Within GGA-PBE, Fe5 Ni1 (space group R-3m) is found to have a volume of 13.8 Å^3/atom.

Within GGA-PBE, AgCuBr2 (space group R3m) is found to have a volume of 27.0 Å^3/atom.

ordered RuGe0.25Si0.75 (space group R3) was studied in GGA-PBE, where its volume equals 13.6 Å^3/atom.

Within PET-OMAD-S (machine-learned potential), delta-MoN (space group P63mc) ((0001) in-plane biaxial strain of -2%) is found to have a volume of 9.6 Å^3/atom. As measured, unstrained MoN (P63mc) has a volume of 10.01 Å³/atom (diffraction).